DFT results

According to DFT (PBEsol), a tetragonal PdPb2(101) slab in I4/mcm (11.1 Å film) has a surface energy of 0.64 J/m^2.
At the PET-OMAD-S (machine-learned potential) level, NaLiAl2Se4 in C2221 shows an E_f of -0.99 eV/atom.
According to PBE+D3(BJ), a two-dimensional (2D) nanosheet of 3R-WS2 (2 layers) has a calculated smallest direct gap of 1.839 eV. In experiments on bulk WS2 (3R, R3m), the smallest direct gap is 2.06 eV (77 K, A exciton transition energy, exciton binding not added).
According to DFT (PBE), a two-dimensional (2D) nanosheet of Ge4TeSe3 has a CBM depth below vacuum of 3.41 eV.
At the DFT (PBE) level, the (101) surface of SnSi2 in I41/amd (8.0 Å film, hydrogen-capped) shows a calculated smallest direct gap of 0.838 eV.
At the DFT (PBEsol) level, a (110) thin film of Ni (about 7 Å thick, with Cu for the outermost Ni) shows a magnetization M of 0.34 Bohr magnetons per atom.
At the DFT (PBEsol) level, orthorhombic Ni4SnSi3 in Pmm2 shows an electronic density of states near the Fermi level (within about 0.4 eV) of 0.323 states/eV per atom.
According to PBE+U, a 2H-GaCuO2(10-10) slab in P63/mmc (7.9 Å film) (remark: doubtful: it includes the strain energy of another functional's geometry) has a surface energy of 0.74 J/m^2.
According to AM05, a K substitutional on Ba in cubic BaSnO3 (1 in 8) has a calculated electronic gap between occupied and empty levels of 0.000 eV.
According to WC, a tetragonal CsTlClI(110) slab in P4mm (13.7 Å film) has an ionisation energy of 5.01 eV.
According to DFT (r2SCAN), tetragonal Y3InP2N2 in P4/mmm has an E_f of -1.10 eV/atom.
According to DFT (LDA), a two-dimensional (2D) nanosheet of monoclinic Sc2BiSbSe4Te2 in Cm (2 layers) (remark: doubtful) has an E_vac − E_F of 3.38 eV.
At the DFT (PBE) level, a neutral N interstitial in Nb in Im-3m (32-atom cell, from the pure elements) shows a ΔE_f of -2.54 eV.
At the PBE0 level, trigonal CdBeSeTe in P3m1 shows a calculated maximum gap around the Fermi energy of 2.942 eV and a calculated electronic gap between occupied and empty levels of 2.942 eV.
According to SevenNet-l3i5 (machine-learned potential), an orthorhombic K4HfCS6(010) slab in Imm2 (17.0 Å film) has a surface energy of 0.21 J/m^2.
At the PET-MAD-S 1.6 (machine-learned potential) level, monoclinic Nb2TiMoS8 in Pm shows a θ_D^el of 475.6 K.
At the DFT (PBEsol) level, a two-dimensional (2D) nanosheet of AlGaTeSe (remark: doubtful) shows an ionisation energy of 5.16 eV.
At the PBE+D3(BJ) level, NbS2 in P63/mmc shows an electronic density of states near the Fermi level (within about 0.2 eV) of 0.854 states/eV per atom.
According to DFT (PBEsol), neutral W on the Nb site in trigonal NbWMo in P3m1 (27-atom cell, from the pure elements) has a ΔE_f of 0.15 eV.
At the DFT (PBE) level, the (11-20) surface of w-BN in P63mc (3.8 Å film) shows a surface energy of 2.48 J/m^2.
According to DFT (LDA), a rhombohedral InGaZnO4(11-20) slab in R3m (6.6 Å film) has an ionisation energy of 6.61 eV.
At the DFT (r2SCAN) level, an orthorhombic GeSiO4(100) slab in Cmmm (15.3 Å film) shows a CBM depth below vacuum of 4.67 eV.
According to BLYP, a tetragonal Fe2CoNi(110) slab in P4/mmm (8.1 Å film) (remark: doubtful: the cells may differ in a second way, such as a distortion that only some of them made, so their differences needn't come from the stated change) has an electronic density of states near the Fermi level (within about 0.2 eV) of 0.788 states/eV per atom and a spin polarisation of the electronic states near the Fermi level of -61.37 %.
According to hybrid DFT (HSE06), cubic SrTiO3 has a calculated band gap E_g of 3.25 eV. When it is measured, the band gap is 3.1 eV (powder, diffuse reflectance).